Hf2N3Ti (Immm), -0.8% (001) biaxial strain by PBE -> density of states within about 0.2 eV of the Fermi level 0.383 states/eV per atom, energy relative to the unstrained cell 2.466 meV/atom, mean in-plane stress, positive in tension -4.319 GPa
Fe3Co4Pt (Cmmm), +2.4% uniaxial strain along [001] by r²SCAN -> density of states within about 0.2 eV of the Fermi level 0.526 states/eV per atom, spin polarisation near the Fermi level -52.47 %, largest spin moment on one atom 3.029 μB
Ga (I-43d), -0.5% biaxial strain in the (111) plane by r²SCAN -> density of states within about 0.2 eV of the Fermi level 0.373 states/eV per atom, energy relative to the unstrained cell -0.036 meV/atom, mean in-plane stress, positive in tension -0.369 GPa
MoReSe4 (P-6m2) by vdW-DF-C09 -> density of states within about 0.2 eV of the Fermi level 0.628 states/eV per atom, largest spin moment on one atom 0.000 μB
bcc indium by PBEsol -> density of states within about 0.2 eV of the Fermi level 0.465 states/eV per atom, mean Fermi velocity 14.96 10⁵ m/s, elastic constant C11 43.08 GPa, elastic constant C12 44.64 GPa, elastic constant C44 11.63 GPa
CoNiPd (P-3m1) by PBEsol -> density of states within about 0.2 eV of the Fermi level 1.244 states/eV per atom, spin polarisation near the Fermi level -71.53 %, largest spin moment on one atom 1.785 μB
CoRuSi2V2 (R-3m), under biaxial strain of -1.5% in the (0001) plane, other dimensions fixed by LDA -> density of states within about 0.2 eV of the Fermi level 0.929 states/eV per atom
VCo2Ge (Fm-3m), at 12 GPa by PBEsol -> density of states within about 0.2 eV of the Fermi level 1.251 states/eV per atom, mean Fermi velocity 1.687 10⁵ m/s, spin polarisation near the Fermi level 6.35 %, largest spin moment on one atom 0.896 μB
α-titanium (P6_3/mmc) by PBE -> density of states within about 0.2 eV of the Fermi level 1.093 states/eV per atom, mean Fermi velocity 2.715 10⁵ m/s, Drude plasma energy (mean over directions) 3.960 eV, Drude plasma energy (in the basal plane) 3.925 eV, Drude plasma energy (along c) 4.030 eV, resistivity times mean free path, ρλ (mean over directions) 11.36 10⁻¹⁶ Ω m² [observed: plasma energy = 2.52 eV (Drude fit by eye to infrared optical constants)]
HfPb (Pm-3m) by LDA -> density of states within about 0.2 eV of the Fermi level 1.238 states/eV per atom
Co2PtRh (R-3m) by PBEsol -> density of states within about 0.2 eV of the Fermi level 1.279 states/eV per atom, mean Fermi velocity 3.311 10⁵ m/s, spin polarisation near the Fermi level -39.88 %, largest spin moment on one atom 1.851 μB
NbZrCN (R3m) by revTPSS -> density of states within about 0.2 eV of the Fermi level 0.333 states/eV per atom, mean Fermi velocity 6.624 10⁵ m/s
CHfNZr (R3m) by PBE -> density of states within about 0.2 eV of the Fermi level 0.235 states/eV per atom, mean Fermi velocity 8.610 10⁵ m/s
Sb2S (P4/nmm), on the lattice of Sb2Se by r2SCAN+rVV10 -> density of states within about 0.2 eV of the Fermi level 0.494 states/eV per atom
CuGaS2 (copper gallium sulfide) (P3m1), +1% (10-10) biaxial strain by r²SCAN (remark: doubtful: the average over energy may be far from the value at the Fermi level itself, and can even change the other way) -> density of states within about 0.2 eV of the Fermi level 0.099 states/eV per atom
D022 tantalum trialuminide (I4/mmm), at a pressure of 4 GPa by PBEsol -> density of states within about 0.2 eV of the Fermi level 0.149 states/eV per atom, Drude plasma energy (mean over directions) 2.002 eV, Drude plasma energy (in the basal plane) 1.962 eV, Drude plasma energy (along c) 2.078 eV, resistivity times mean free path, ρλ (mean over directions) 50.45 10⁻¹⁶ Ω m², resistivity times mean free path, ρλ (in the basal plane) 56.48 10⁻¹⁶ Ω m²
monoclinic cobalt monogermanide, +4.5% (001) biaxial strain by PBE -> density of states within about 0.2 eV of the Fermi level 0.777 states/eV per atom, energy relative to the unstrained cell 44.22 meV/atom, mean in-plane stress, positive in tension 10.79 GPa
Nb2Cr2CN (P4mm), -2.25% biaxial strain in the (001) plane, other dimensions held by LDA -> density of states within about 0.2 eV of the Fermi level 0.358 states/eV per atom, energy relative to the unstrained cell 30.13 meV/atom, mean in-plane stress, positive in tension -20.94 GPa
Au2Mn (I4/mmm), -3% (001) biaxial strain by AM05 -> density of states within about 0.2 eV of the Fermi level 0.306 states/eV per atom, mean Fermi velocity 8.324 10⁵ m/s, spin polarisation near the Fermi level -1.03 %, largest spin moment on one atom 3.736 μB, energy relative to the unstrained cell 13.96 meV/atom, mean in-plane stress, positive in tension -4.360 GPa [observed: unstrained Au2Mn (I4/mmm): ordered moment = 3.5 μB (for Mn)]
tetragonal calcium disilicide by PBE -> density of states within about 0.2 eV of the Fermi level 0.273 states/eV per atom
C3TaTiW (P3m1) by MS2 -> density of states within about 0.2 eV of the Fermi level 0.350 states/eV per atom
YAg3C (Pm-3m), on the lattice of ScAg3C by PBEsol -> density of states within about 0.2 eV of the Fermi level 0.698 states/eV per atom
corundum-type titanium(III) oxide, uniaxially strained by +1% along [0001] by LDA (remark: doubtful) -> density of states within about 0.2 eV of the Fermi level 0.439 states/eV per atom
CaF2-type platinum dialuminide by WC -> density of states within about 0.2 eV of the Fermi level 0.391 states/eV per atom, mean Fermi velocity 9.928 10⁵ m/s, shear modulus (Hill average) 39.18 GPa, Young's modulus (Hill average) 107.0 GPa, elastic constant C11 178.2 GPa, elastic constant C12 108.9 GPa
Al3In3Lu2 (Pmm2), same cell size and shape as Lu2In3Ga3 by LDA (remark: doubtful) -> density of states within about 0.2 eV of the Fermi level 0.387 states/eV per atom
CNTi2 (R-3m), +3% (0001) biaxial strain by TPSS -> density of states within about 0.2 eV of the Fermi level 0.337 states/eV per atom, mean Fermi velocity 5.760 10⁵ m/s
LuNi5 (P6/mmm), +2% uniaxial strain along [1-100], other dimensions held by PBE -> density of states within about 0.2 eV of the Fermi level 1.041 states/eV per atom, spin polarisation near the Fermi level -35.28 %, largest spin moment on one atom 0.381 μB, energy relative to the unstrained cell 3.939 meV/atom, uniaxial stress, positive in tension 4.599 GPa
CHfSiSn (R3m) by PBE -> density of states within about 0.2 eV of the Fermi level 0.551 states/eV per atom
NiPt (R-3m) by PBEsol -> density of states within about 0.2 eV of the Fermi level 1.473 states/eV per atom, mean Fermi velocity 3.355 10⁵ m/s, spin polarisation near the Fermi level -64.04 %, largest spin moment on one atom 0.775 μB, Drude plasma energy (mean over directions) 7.056 eV, Drude plasma energy (in the basal plane) 7.486 eV [observed: Ni0.5Pt0.5 (alloy, Fm-3m): ordered moment = 0.28 μB (for Ni, magnetic diffuse neutron scattering)]
tetrataenite (FeNi), uniaxial ε_[001] = +1.5%, ε_⊥ = 0 by PBE -> density of states within about 0.2 eV of the Fermi level 0.640 states/eV per atom, mean Fermi velocity 4.601 10⁵ m/s, spin polarisation near the Fermi level -48.54 %, largest spin moment on one atom 2.712 μB, energy relative to the unstrained cell 1.948 meV/atom, uniaxial stress, positive in tension 4.290 GPa [observed: unstrained Fe0.5Ni0.5 (alloy, Fm-3m): ordered moment = 2.54 μB (single crystal, for Fe, 300 K, disordered, neutron scattering)]
PtTe (R-3m), -1% biaxial strain in the (0001) plane by PBE+rVV10L -> density of states within about 0.2 eV of the Fermi level 0.478 states/eV per atom, mean Fermi velocity 8.351 10⁵ m/s
WC-type molybdenum mononitride, uniaxially strained by -2% along [1-100] by AM05 -> density of states within about 0.2 eV of the Fermi level 0.527 states/eV per atom, mean Fermi velocity 6.498 10⁵ m/s